- rhombohedral Pb4PtS2Se3 (#160): GGA-PBEsol enthalpy of formation -0.39 eV per atom
- trigonal Sb2Sc3Te (#164): LDA enthalpy of formation -1.16 eV per atom
- orthorhombic Ge2HgSe4Sn (#65): LDA (remark: doubtful: it includes the strain energy of another functional's geometry) enthalpy of formation -0.23 eV per atom
- LaFeO3 (Pnma): GGA-PBEsol enthalpy of formation -2.51 eV per atom; vs experimental value: formation enthalpy -1374 kJ/mol, or -2.848 eV/atom (298 K)
- K2PdS2 (Immm): GGA-PBEsol enthalpy of formation -0.94 eV per atom
- cubic GePtSr (#198): r²SCAN enthalpy of formation -1.01 eV per atom
- tetragonal Mg3MnNi2 (#123): MACE-MPA-0 (machine-learned potential) (remark: not the ground state) enthalpy of formation 0.00 eV per atom
- V2GaCl6 (C2/m): rev-vdW-DF2 enthalpy of formation -1.25 eV per atom
- InB2N3 (P-6m2): r²SCAN+rVV10 enthalpy of formation 0.05 eV per atom
- monoclinic O7P2Zn2 (#14): r²SCAN+D3(BJ)-ATM (remark: doubtful: it includes the strain energy of another functional's geometry) enthalpy of formation -2.20 eV per atom; vs experimental value: O7P2Zn2 (C2/c): formation enthalpy -600 kcal/mol (single crystal, 298.15 K)
- rhombohedral MgSeTe4Zn4 (#160): LDA (remark: doubtful: it includes the strain energy of another functional's geometry) enthalpy of formation -0.39 eV per atom
- tetragonal P2PtU (#129): rMS-RPBEl (remark: doubtful: it includes the strain energy of another functional's geometry) enthalpy of formation -0.66 eV per atom
- monoclinic Ni3Pt4W2 (#12): rMS-RPBEl (remark: doubtful: it includes the strain energy of another functional's geometry) enthalpy of formation -0.29 eV per atom
- monoclinic Ni2Ti2VZr3 (#5): r²SCAN enthalpy of formation -0.05 eV per atom
- tetragonal AlKTe2 (#84): r²SCAN enthalpy of formation -0.90 eV per atom
- Bi2O2Se (I4/mmm): PBEsol+D3(BJ) (remark: doubtful: it includes the strain energy of another functional's geometry) enthalpy of formation -1.08 eV per atom; vs experimental value: formation enthalpy -438 kJ/mol, or -0.907 eV per atom (give or take 0.035, at 298 K, from decomposition pressures)